Ba2LaO6Ru in P-1, Sr-on-La substitution, substituted fraction x = 1/4 by r²SCAN (remark: not the ground state; doubtful) → substitution energy E_sub 3.08 eV
HfPtCuIn in F-43m, (110) surface, 9.1 Å film by HSEsol+SOC (remark: doubtful) → near-Fermi-level density of states (DOS, window half-width ≈ 0.2 eV) 0.334 states/eV per atom
ordered Sn0.5Ge0.5Se0.5Te0.5 in Cc, (010) slab, 4.2 Å thick film by HSE06 → E_vac − E_VBM 5.00 eV
AlIrLiNb in F-43m, neutral Ir on the Al site, vs. pure elements, 32 atoms/cell by BEEF-vdW → formation energy E_f 3.23 eV
SrNi4Ga2 in I4/mcm by MACE-MPA-0 (machine-learned potential) → volume per atom 15.4 Å^3/atom
Pb2SSe2Sn in P-3m1, (11-20) slab, 8.5 Å thick film by SG4 (remark: doubtful: it includes the strain energy of another functional's geometry) → surface energy 0.33 J/m²
Al3CuIr2Ru2 in R-3m by PBEsol → volume per atom 13.1 Å^3/atom
B8 MgTe, Si-on-Mg substitution, dopant: Si, 4.17% by HSE06 → calculated largest Eg near the Fermi energy 1.479 eV, calculated energy of the lowest unoccupied state relative to the highest occupied state 1.479 eV [experiment: undoped MgTe (F-43m): band gap 3.67 eV (2 K)]
Fe2GaNi inverse Heusler alloy, neutral Ga on the Fe site (next to 4 Fe and 4 Ni), 32-atom supercell by rev-vdW-DF2 → near-Fermi-level density of states (DOS, window half-width ≈ 0.4 eV) 0.689 states/eV per atom, DOS spin polarization near EF -25.75 %, net spin magnetization integrated over the cell 34.44 μB, largest atomic spin magnetic moment 2.584 μB
HfSb2 in I4/mcm, (101) slab, 4.5 Å thick film by optB88-vdW → near-Fermi-level density of states (DOS, window half-width ≈ 0.2 eV) 0.747 states/eV per atom
Br2I4KNbRb in C2 by PET-OMAD-S (machine-learned potential) → formation energy from the elements -1.17 eV/atom
AlCl5Y4 in P-1, neutral Cl vacancy defect (site 3 of 3), 30-atom supercell by HSE06 → near-Fermi-level density of states (DOS, window half-width ≈ 0.4 eV) 0.286 states/eV per atom
Ca2AgIn5 in I4/mmm, neutral H interstitial, 32-atom cell by r²SCAN → maximum atomic displacement in the host lattice 2.064 angstrom
hafnon (HfO4Si), (110) slab, 4.6 Å thick film by vdW-DF-C09 (remark: doubtful: it includes the strain energy of another functional's geometry) → surface energy 1.75 J/m²
CuK2NbSe4 in Fddd, (100) slab, 4.3 Å thick film by PET-MAD-S 1.6 (machine-learned potential) → surface energy 0.94 J/m²
ScHf3Pt2, (110) film, about 8 Å thick (on the ordered crystal's own axes), with Ti for the outermost Sc by HSE06 → workfunction 3.59 eV
Cl6HfLi2 in R-3 by r2SCAN+D3(BJ)-ATM (remark: doubtful) → electron effective mass m* 2.94 m_e
BaF6InV in P3m1, neutral vanadium self-interstitial, 27-atom supercell by r2SCAN+D3(BJ)-ATM → net spin magnetization integrated over the cell 11 μB, largest atomic spin magnetic moment 2.225 μB
AgAlZr in Cmcm by HSE06 (remark: doubtful: it includes the strain energy of another functional's geometry) → formation energy from the elements -0.32 eV/atom
Nb13Au3 in Amm2, neutral Au-on-Nb antisite (site 2 of 7), 32-atom cell, Nb-rich by MACE-MPA-0 (machine-learned potential) → formation energy E_f 0.14 eV
Co3Ni6Rh3Zr4 in Fmmm by PBEsol → near-Fermi-level density of states (DOS, window half-width ≈ 0.4 eV) 0.895 states/eV per atom, DOS spin polarization near EF -33.68 %, largest atomic spin magnetic moment 0.974 μB, excess enthalpy over a mechanical mixture of Pmmm Zr2Rh3Ni3 and Pmmm Zr2Co3Ni3 11.13 meV/atom
C4SiTaTi2 in P3m1, B-on-C substitution (next to 3 Si and 1 Ta), substituted fraction x = 1/16 by rev-vdW-DF2 → near-Fermi-level density of states (DOS, window half-width ≈ 0.4 eV) 0.244 states/eV per atom
L12 NbRu3, Al-on-Ru substitution, substituted fraction x = 1/24 by MACE-MPA-0 (machine-learned potential) → substitution energy E_sub -1.06 eV
β-O3Te, Lu-on-Te substitution, dopant: Lu, 25% by AM05 → net spin magnetization integrated over the cell 3 μB, largest atomic spin magnetic moment 0.413 μB
Bi2O4Sr in C2/m, Pd-on-Bi substitution (site 2 of 2), substituted fraction x = 1/8 by r2SCAN+rVV10 → net spin magnetization integrated over the cell 1 μB, largest atomic spin magnetic moment 0.396 μB
Ge2NiSr in Cmmm by r²SCAN → near-Fermi-level density of states (DOS, window half-width ≈ 0.2 eV) 0.469 states/eV per atom
Mn3Pt2Ni5 in Pmmm, (110) surface, 8.4 Å film by HSE03 → near-Fermi-level density of states (DOS, window half-width ≈ 0.2 eV) 0.300 states/eV per atom, DOS spin polarization near EF -43.74 %, largest atomic spin magnetic moment 4.213 μB
Fe6Ge2P in P-62m, (10-10) surface, 21.8 Å film by r²SCAN → magnetic moment 1.47 μ_B/atom
ordered CdS0.2Te0.8 in R3m, (11-20) slab, 6.8 Å thick film by r²SCAN → mean nearest-neighbour distance 2.705 angstrom, slab thickness d between the centres of the outermost atoms 5.077 angstrom, minimum distance between any two atoms 2.477 angstrom
BaIrAlO6 in P312, (11-20) surface, 5.1 Å film by HSE06 (remark: doubtful: it includes the strain energy of another functional's geometry) → surface energy 0.49 J/m²
CaGeO3 perovskite in Pnma, Sn-on-Ca substitution, substituted fraction x = 1/8 by HSE06 → calculated energy of the lowest unoccupied state relative to the highest occupied state 1.862 eV
Rh2V, (100)-oriented film, about 10 Å thick, with platinum in place of the outermost rhodium by r²SCAN → near-Fermi-level density of states (DOS, window half-width ≈ 0.2 eV) 0.933 states/eV per atom